At the PET-MAD-S 1.6 (machine-learned potential) level, monoclinic Al1 As1 In4 P3 Sb1 (Cm) (P1 atomic arrangement with 67% mixed pairs) shows a volume of 27 Å³ per atom.
At the AM05 level, tetragonal Al5 Cu4 Ru1 (P4/mmm) shows a volume of 13 Å³ per atom.
At the PBEsol level, TiPdCuIn (F-43m) shows a volume of 15 Å³ per atom.
At the MACE-MPA-0 (machine-learned potential) level, hexagonal Co6 Mn1 Mo1 (P-6m2) shows a volume of 11 Å³ per atom.
At the PBEsol level, tetragonal Ga2 In1 Se4 (P-42m) shows a volume of 27 Å³ per atom.
At the r²SCAN level, B2 IrAl (Pm-3m) (+1.5% uniaxial strain along [001]) shows a volume of 13 Å³ per atom.
According to PBEsol, Sr2FeZnO6 (Fm-3m) has a volume of 12 Å³ per atom.
At the CHGNet 0.3.0 (machine-learned potential) level, cubic Cr2 Ru1 (Fd-3m) (external pressure of 3 GPa) shows a volume of 12 Å³ per atom.
At the PBEsol level, tetragonal Pb4 Se1 Sn1 Te4 (I4/mmm) shows a volume of 32 Å³ per atom.
According to MACE-MPA-0 (machine-learned potential), orthorhombic Fe5 Mn1 Pt4 (Pmmm) has a volume of 14 Å³ per atom.
According to r²SCAN, orthorhombic Ag1 Cu1 La2 O8 Sr2 (Amm2) has a volume of 14 Å³ per atom.
According to PBEsol, UGe3 (Pm-3m) has a volume of 18 Å³ per atom. As measured, UGe3 (Pm-3m) has a volume of 18.60 Å³/atom (diffraction).